Simulation summary

| Formula | Symmetry | System | Theory | Remark | Result | measured |
|---|---|---|---|---|---|---|
| Ba3ScFeO6 | R-3c, #167 | - | r²SCAN | - | net magnetization 0.0 Bohr magnetons per atom | - |
| PbFCl | P63/mmc | +0.5% uniaxial strain along [0001] | SCAN | doubtful | average electron effective mass 0.42 m₀ | - |
| Ti2NbVO8 | C2/m, #12 | pressure: 3 GPa | LDA | - | average volume per atom 10 Å³/atom | - |
| HfTi3O8 | C2/m, #12 | +2.4% shear deformation between [001] and [010] | r²SCAN | - | harmonic mean of the directional hole effective masses 2.354 m₀; energy difference ΔE with respect to the unstrained lattice 2.421 meV atom⁻¹; stress in shear 2.956 GPa | - |
| GaAs | R-3m, #166 | - | GFN1-xTB (tight binding) | - | average volume per atom 25 Å³/atom | GaAs (F-43m): volume = 22.59 Å³/atom (diffraction) |
| tetragonal rutile SnO2 | - | under biaxial strain of +1.6% in the (001) plane | MACE-MPA-0 (machine-learned potential) | - | minimum optical phonon frequency ω_min at the Γ point (imaginary modes negative) 125.1 cm^-1 | - |
| Ag3Cu3Sn2 | P-6m2, #187 | - | r²SCAN | - | average volume per atom 17 Å³/atom | - |
| NiPdGe | P-62m | - | LDA | - | average DOS within approximately ±0.2 eV of the Fermi level 0.317 states/eV per atom | - |